First-principles data

Crystal & Symmetry & System & Method & Remark & Highest phonon wavenumber at q = 0 (without LO–TO splitting) [cm^-1] & experiment \\
\hline
WMo$_{2}$Pt$_{6}$ & C2/m, no. 12 & - & PET-OMat-S (machine-learned potential) & without LO-TO splitting & 218 & - \\
2H-SnS$_{2}$ & - & (0001) biaxial strain, ε = +2.4% & PBE+D3(BJ) & without LO-TO splitting & 316 & unstrained SnS2 (P-3m1): highest zone-centre phonon 339 cm⁻¹ (single crystal, room-temperature far-infrared reflectivity) \\
Al4Te2SeS & P3m1 & - & PET-OMat-S+D3(BJ) (machine-learned potential) & without LO-TO splitting & 441 & - \\
zinc-blende GaP & F-43m & - & PET-OMat-S (machine-learned potential) & without LO-TO splitting & 345 & highest zone-centre phonon 365 cm⁻¹ (zincblende, quoted experimental phonon frequency) \\
Li4H3O3I & P21/m & - & PW91 & without LO-TO splitting & 3508 & - \\
Ba$_{2}$ZrTiO$_{6}$ & Fm$\bar{3}$m, no. 225 & - & PBEsol & without LO-TO splitting & 779 & - \\
Nb$_{3}$VC$_{4}$ & Pm$\bar{3}$m, no. 221 & - & PBEsol & without LO-TO splitting & 629 & - \\
LiNbMoO6 & R3 & - & PET-OMat-S (machine-learned potential) & without LO-TO splitting & 906 & - \\
TaNbCN & Cm & - & PET-OMAD-S (machine-learned potential) & without LO-TO splitting & 597 & - \\
InGa$_{3}$Se$_{3}$S & P3m1, no. 156 & (0001) biaxial strain, ε = -1% & PBE+D3(BJ) & without LO-TO splitting & 320 & - \\
LiPd2As & Fm-3m & - & PBE & without LO-TO splitting & 347 & - \\
LiBSiSe$_{4}$ & I$\bar{4}$, no. 82 & - & SevenNet-l3i5 (machine-learned potential) & without LO-TO splitting & 585 & - \\
Ca2HfRuO6 & I4/m & - & MACE-MPA-0 (machine-learned potential) & without LO-TO splitting & 780 & - \\
InSi$_{2}$TaO$_{8}$ & I$\bar{4}$m2, no. 119 & - & SevenNet-0 (machine-learned potential) & without LO-TO splitting & 979 & - \\
fluorite-type PtIn$_{2}$ & - & at 4 GPa & PBEsol & without LO-TO splitting & 152 & - \\
HfAsI & P3m1, no. 156 & (0001) biaxial strain, ε = +2% & PBE+D3(BJ) & without LO-TO splitting & 205 & - \\
Al3Co & Pm-3m & - & PET-OMat-S (machine-learned potential) & without LO-TO splitting & 399 & - \\
Ge & P43212 & +2.4% uniaxial strain along [110], other dimensions held & CHGNet 0.3.0 (machine-learned potential) & doubtful: it relaxed to a cell whose proportions differ from the given one's by over 8%; without LO-TO splitting & 158 & unstrained Ge (diamond, Fd-3m): highest zone-centre phonon 300.6 cm⁻¹ (Raman) \\
Pd$_{5}$Hg & P3m1, no. 156 & - & PET-OMAD-S (machine-learned potential) & without LO-TO splitting & 228 & - \\
Co$_{3}$Au$_{3}$Sn$_{2}$ & R3m, no. 160 & - & PET-OMat-S (machine-learned potential) & without LO-TO splitting & 213 & - \\
ordered Si$_{0.5}$Ge$_{0.5}$ & R$\bar{3}$m, no. 166 & (10$\bar{1}$0) biaxial strain, ε = +3% & LAK & without LO-TO splitting & 472 & Si0.5Ge0.5 (diamond-type random alloy, Fd-3m): highest zone-centre phonon 490 cm⁻¹ (film, 300 K, Raman scattering) \\
MoSi2-type Hf$_{2}$Cu & - & under uniaxial strain of -1.2% in the [001] direction & PBEsol & without LO-TO splitting & 164 & - \\
Mg$_{2}$HgPAs & P3m1, no. 156 & - & PET-OMAD-S (machine-learned potential) & without LO-TO splitting & 284 & - \\
NiCuZn2 & Pmmm & +1.2% biaxial strain in the (010) plane & PBE & without LO-TO splitting & 227 & - \\